Simulation summary

Q: What does DFT-PBEsol give for Mg$_{3}$Cu$_{2}$Pb [P4/mmm, tetragonal]?
A: The B$_{0}$ is 58 GPa.

Task: estimate the HSE12 result for Cs$_{2}$VF$_{4}$ [I4/mmm, tetragonal].
Answer: maximum site-projected spin moment 2.448 Bohr magnetons

Q: What does DFT (r2SCAN) give for Hf$_{2}$MoAu [P4/mmm, tetragonal] (remark: without LO-TO splitting)?
A: The highest optical phonon frequency at Γ is 201 cm^-1.

Q: What does DFT (r2SCAN) give for lithia [Fm$\bar{3}$m, cubic] (strained +6.75% in shear between [001] and [110])?
A: The total energy per atom referenced to zero strain is 7.206 meV per atom and the shear stress component is 4.273 GPa.

Task: estimate the CHGNet 0.3.0 (machine-learned potential) result for L12 Pt$_{3}$Al ((110) plane strained biaxially by +0.8%).
Answer: atomic volume 15.2 Å3/atom

Q: What does DFT (LDA) give for KAlSi [P6$_{3}$/mmc, hexagonal]?
A: The B$_{0}$ is 37 GPa.

Task: estimate the AM05 result for fluorite-type CoSi2 [Fm-3m] (+2% biaxial strain in the (001) plane, other dimensions held).
Answer: density of states within about 0.2 eV of the Fermi energy 0.359 states/eV per atom, Fermi velocity averaged over the Fermi surface 7.243 10⁵ m/s, Drude ħω_p (rms average over x, y and z) 6.301 eV, bare in-plane plasma frequency ω$_{p}$,ab 6.356 eV, Drude plasma energy ħω_p along the c axis 6.189 eV and orientation-averaged ρλ product 9.393 10⁻¹⁶ Ω m²
When unstrained CoSi2 (Fm-3m) is measured, the plasma energy is 5.8 eV (optical).

Task: estimate the SOGGA result for FeAs$_{2}$O [Pmc2$_{1}$, orthorhombic] (under uniaxial strain of -3.6% in the [100] direction, other dimensions fixed).
Answer: maximum site-projected spin moment 3.039 Bohr magnetons

Task: estimate the r2SCAN+D3(BJ)-ATM result for NaLiCdI$_{4}$ [P2/m, monoclinic].
Answer: atomic volume 33.2 Å3/atom

Task: estimate the DFT-PBEsol result for LiZrPtIn [F$\bar{4}$3m, cubic].
Answer: B$_{0}$ 134 GPa

Q: What does DFT-PBEsol give for V$_{4}$FeW$_{3}$ [Im$\bar{3}$m, cubic] (strained +5.4% in shear between [110] and [001]) (remark: without LO-TO splitting)?
A: The highest optical phonon frequency at Γ is 332 cm^-1.

Task: estimate the MACE-MPA-0 (machine-learned potential) result for FeGa$_{2}$Te$_{4}$ [P$\bar{4}$2m, tetragonal] (remark: not the ground state).
Answer: elastic tensor component C$_{44}$ 24.98 GPa, Poisson's ratio ν$_{H}$ in the Hill approximation 0.277, longitudinal wave speed c$_{L}$ in a polycrystal 3.283 km s⁻¹, polycrystalline transverse sound velocity 1.824 km s⁻¹ and θ$_{D}$ from elastic constants 192.1 K

Task: estimate the AM05 result for MnCo$_{4}$Cd$_{2}$In [Pmmm, orthorhombic] (remark: doubtful: it includes the strain energy of another functional's geometry).
Answer: formation energy per atom 0.28 eV/atom

Task: estimate the DFT (LDA) result for Ba$_{2}$LaAsO$_{6}$ [C2/m, monoclinic].
Answer: theoretical minimum direct energy gap 3.841 eV

Task: estimate the DFT (r2SCAN) result for LiAgAt$_{2}$ [P3m1, trigonal].
Answer: theoretical VBM–CBM gap 1.78 eV

Task: estimate the DFT (r2SCAN) result for MgCdPbZnSe$_{4}$ [I$\bar{4}$, tetragonal].
Answer: formation energy per atom -0.85 eV/atom

Q: What does DFT-PBEsol give for Mn$_{2}$FeZn [F$\bar{4}$3m, cubic] (remark: doubtful)?
A: The atomic volume is 11.4 Å3/atom.

Task: estimate the PET-OMAD-S (machine-learned potential) result for 2H-SiC [P63mc] (started as wurtzite).
Answer: elastic tensor component C$_{44}$ 155.6 GPa, E − E(P63mc) 2.89 meV per atom, Poisson's ratio ν$_{H}$ in the Hill approximation 0.161, calculated Vickers hardness (empirical relation) 28.11 GPa, longitudinal wave speed c$_{L}$ in a polycrystal 11.97 km s⁻¹ and polycrystalline transverse sound velocity 7.610 km s⁻¹
In experiments on SiC (phase not stated), the Vickers hardness is 2600 kgf/mm², the longitudinal speed of sound is 12 km/s (ceramic, 298 K, hot-pressed) and the transverse speed of sound is 7.5 km/s (ceramic, 298 K, hot-pressed). In experiments on SiC (α, P63mc), the Poisson's ratio is 0.19 (ceramic).

Task: estimate the PBEsol+DMFT result for Mn3Co [Pmmm].
Answer: largest paramagnetic-state d-shell local moment at long times 0.810 Bohr magnetons, highest instantaneous on-site magnetic moment of the d electrons 2.197 Bohr magnetons and quasiparticle mass enhancement 1/Z 1.907

Task: estimate the TPSS result for HfPdCu [P4/nmm, tetragonal].
Answer: density of states within about 0.2 eV of the Fermi energy 0.323 states/eV per atom

Task: estimate the DFT-PBEsol result for MgHgS$_{2}$ [P$\bar{4}$m2, tetragonal].
Answer: formation energy per atom -0.80 eV/atom

Task: estimate the r2SCAN+rVV10 result for KCoO$_{2}$ [P4/nmm, tetragonal] ((001) plane strained biaxially by -1%) (remark: not the ground state).
Answer: maximum site-projected spin moment 2.806 Bohr magnetons, total energy per atom referenced to zero strain 1.799 meV per atom and direction-averaged in-plane stress σ$_{ip}$ (positive for tension) -2.050 GPa

Task: estimate the rVV10 result for AlSiS$_{3}$ [P$\bar{3}$1m, trigonal].
Answer: B$_{0}$ 41 GPa

Task: estimate the DFT-PBEsol result for ThCr2Si2-type ScCo$_{2}$Si$_{2}$.
Answer: density of states within about 0.2 eV of the Fermi energy 0.503 states/eV per atom, Drude ħω_p (rms average over x, y and z) 3.982 eV, bare in-plane plasma frequency ω$_{p}$,ab 3.409 eV, Drude plasma energy ħω_p along the c axis 4.933 eV, orientation-averaged ρλ product 13.77 10⁻¹⁶ Ω m² and product of resistivity and electron mean free path in the ab plane 16.76 10⁻¹⁶ Ω m²

Q: What does MACE-MPA-0 (machine-learned potential) give for B$_{2}$AsN [P$\bar{4}$m2, tetragonal] ((001) plane strained biaxially by +1%) (remark: doubtful: it relaxed to a cell whose proportions differ from the given one's by over 8%)?
A: The total energy per atom referenced to zero strain is 1.460 meV per atom and the direction-averaged in-plane stress σ$_{ip}$ (positive for tension) is 2.436 GPa.

Task: estimate the DFT (LDA) result for PdGe$_{2}$ [Pnnm, orthorhombic].
Answer: density of states within about 0.2 eV of the Fermi energy 0.340 states/eV per atom

Task: estimate the r2SCAN+rVV10 result for Bi2GeO5 [Cmc21].
Answer: atomic volume 14.3 Å3/atom
Experimentally, it has a volume of 14.46 Å³/atom (diffraction).

Task: estimate the DFT (r2SCAN) result for SrCaPtZn [F-43m].
Answer: lowest Γ-point phonon frequency excluding acoustic modes (imaginary reported as negative) 59.48 cm^-1, λ 0.580 and average distance an electron travels between collisions at 300 K 5.457 nm

Q: What does GFN1-xTB (tight binding) give for CSi$_{9}$ [I$\bar{4}$, tetragonal]?
A: The B$_{0}$ is 104 GPa.

Q: What does DFT-PBEsol give for BaCa$_{3}$Ag$_{4}$Sn$_{4}$ [C2, monoclinic]?
A: The atomic volume is 25.1 Å3/atom.

Q: What does DFT (r2SCAN) give for Dy$_{4}$Ni$_{4}$BiSb$_{3}$ [P$\bar{4}$3m, cubic]?
A: The spin polarization near E$_{F}$ is -79.96 % and the maximum site-projected spin moment is 4.935 Bohr magnetons.

Q: What does DFT-PBEsol give for calcium magnesium silicide [F$\bar{4}$3m, cubic]?
A: The CBM effective mass is 0.34 m0.